Calculated properties

Formula  Symmetry  System  Functional  Remark  Result  measured
orthorhombic N2 O3 Zr3  Cmcm, orthorhombic  -  PET-OMAD-S (machine-learned potential)  -  volume 14.1 Å³ per atom  -
cubic ordered Ba$_{0.5}$Sr$_{0.5}$Hf$_{0.5}$Ti$_{0.5}$O$_{3}$  F$\bar{4}$3m, cubic  -  DFT-PBE  without LO-TO splitting  highest zone-center phonon 787 cm⁻¹  -
monoclinic Nb1 O5 Ta1  Pm, monoclinic  -  rev-vdW-DF2  doubtful  electron effective mass 0.56 electron masses  -
ordered InSe$_{0.5}$S$_{0.5}$  -  two-dimensional crystal  DFT-PBEsol  without LO-TO splitting  highest zone-center phonon 273 cm⁻¹  -
hexagonal Fe3 Mn1  P$\bar{6}$m2, hexagonal  -  DFT-PBEsol  doubtful  mean Fermi velocity 3.325 10⁵ m/s  -
hexagonal tungstic oxide  P6/mmm, hexagonal  -  PET-OMat-S (machine-learned potential)  -  bulk modulus 169 GPa  WO3 (P21/c): bulk modulus 27 GPa
orthorhombic O6 Pb1 Sr1 Zr2  Cmmm, orthorhombic  -  SevenNet-0+D3(BJ) (machine-learned potential)  -  shear modulus (Hill average) 80.04 GPa; Young's modulus (Hill average) 204.8 GPa; Poisson's ratio (Hill average) 0.279; longitudinal speed of sound in a polycrystal 6.258 km/s; transverse speed of sound in a polycrystal 3.464 km/s; elastic Debye temperature 473.7 K  -
Cd3Pr  R-3m  -1% biaxial strain in the (0001) plane  PET-OMat-S (machine-learned potential)  -  volume 24.7 Å³ per atom  -
tetragonal Al2 Os1  I4/mmm, tetragonal  -1.6% biaxial strain parallel to (001)  DFT-PBEsol  -  lowest optical phonon at the zone centre (negative if imaginary) 258.9 cm⁻¹  -
rutile-type ruthenium oxide  -  -  DFT (LDA)  -  volume 10.0 Å³ per atom  volume 10.46 Å³/atom (diffraction)
Re2S3Se  -  sheet  DFT-r2SCAN  doubtful: it includes the strain energy of another functional's geometry  formation energy -0.36 eV per atom  -
tetragonal S2 Sb2 Te1  I4$_{1}$md, tetragonal  -  DFT-PBEsol  doubtful  volume 29.3 Å³ per atom  -
cubic ordered AlSb$_{0.75}$As$_{0.25}$  P$\bar{4}$3m, cubic  -  revPBE+D3(BJ)  -  hole mass (harmonic mean over directions) 0.183 m_e  -
In2GaAlSe6  R3  -  DFT-PBE  doubtful: it includes the strain energy of another functional's geometry  formation energy -0.51 eV per atom  -
hexagonal ordered In$_{0.5}$Al$_{0.5}$Sn$_{2}$C  P$\bar{6}$m2, hexagonal  -  DFT-PBEsol  -  density of states at the Fermi level 0.322 states/eV per atom  -
W3Mo2Si10  Fmmm  +1.5% uniaxial strain along [100]  DFT-r2SCAN  -  computed band gap 0.00 eV  -
trigonal C1 N1 Ta4  P31m, trigonal  -  DFT-PBEsol  -  lattice constant a 5.312 Å; lattice constant c 9.805 Å; density 15.59 g/cm³; mean distance to the nearest neighbour 2.151 Å; shortest distance from N to its first shell of neighbours 2.141 Å; longest distance from N to its first shell of neighbours 2.164 Å  -
monoclinic aluminium niobate (AlNbO$_{4}$)  P2$_{1}$/c, monoclinic  -  DFT-r2SCAN  -  volume 9.4 Å³ per atom  -
In6P3As2Sb  P3m1  -  GFN1-xTB (tight binding)  without LO-TO splitting  highest zone-center phonon 340 cm⁻¹  -
tetragonal ordered Hf$_{0.5}$Zr$_{0.5}$O$_{2}$  P$\bar{4}$m2, tetragonal  -1.6% biaxial strain parallel to (001)  HSE06@PBE  -  computed band gap 6.35 eV  -
trigonal ordered Ga$_{0.5}$Al$_{0.5}$P  P3m1, trigonal  -  DFT-PBE  without LO-TO splitting  highest zone-center phonon 426 cm⁻¹  -
hexagonal Hg6 Mg1 Ta1  P$\bar{6}$m2, hexagonal  -  PET-OMat-S (machine-learned potential)  -  elastic constant C44 15.01 GPa; Poisson's ratio (Hill average) 0.390; longitudinal speed of sound in a polycrystal 2.512 km/s; transverse speed of sound in a polycrystal 1.068 km/s; elastic Debye temperature 129.2 K  -
Cs2Sr2BrCl5  I4/mmm  -  SevenNet-0 (machine-learned potential)  without LO-TO splitting  highest zone-center phonon 242 cm⁻¹  -
PtIn2  Fm-3m  +2% biaxial strain in the (001) plane  PET-OMat-S (machine-learned potential)  -  volume 22.9 Å³ per atom  unstrained PtIn2 (Fm-3m): volume 21.48 Å³/atom (diffraction)
trigonal As2 Ni1 O6  P$\bar{3}$1m, trigonal  -  DFT-PBE  -  volume 10.1 Å³ per atom  -
orthorhombic ordered In$_{0.5}$Al$_{0.5}$N  Pmn2$_{1}$, orthorhombic  constrained to the GaAlN$_{2}$ lattice  PBE0@PBE  -  computed band gap 3.43 eV  In0.5Al0.5N (alloy, wurtzite, P63mc): optical gap 2.56 eV (film, sputtered on sapphire, degenerate n-type 10^20-10^21 cm-3, Burstein-Moss shifted)
monoclinic Ag2 O2 Zn1  P2$_{1}$/c, monoclinic  -1% biaxial strain parallel to (100)  DFT-PBE  -  lattice constant a 8.474 Å; lattice constant b 5.710 Å; lattice constant c 6.171 Å; density 6.967 g/cm³; mean distance to the nearest neighbour 2.056 Å; shortest distance from O to its first shell of neighbours 1.948 Å  -
hexagonal As2 Bi1 Mg3 P1  P$\bar{6}$m2, hexagonal  P = 0.5 GPa  DFT-r2SCAN  -  lowest optical phonon at the zone centre (negative if imaginary) 19.27 cm⁻¹  -
trigonal lanthanum yttriate (LaYO$_{3}$)  P3m1, trigonal  -  DFT-PBEsol  -  static dielectric constant 21.7  LaYO3 (Pnma): static permittivity 29 (film, La2O3 and Y2O3 combined 1:1)
tetragonal F2 Na4 Se2 Sr1  P4/mmm, tetragonal  -  r²SCAN+rVV10  -  computed smallest direct gap 1.670 eV  -
monoclinic C5 Ge3 Si8  Pm, monoclinic  -  DFT-r2SCAN  -  volume 13.4 Å³ per atom  -
orthorhombic Mn1 Rb1 Sn4  Pnma, orthorhombic  -  DFT-PBE  -  formation energy 0.02 eV per atom  -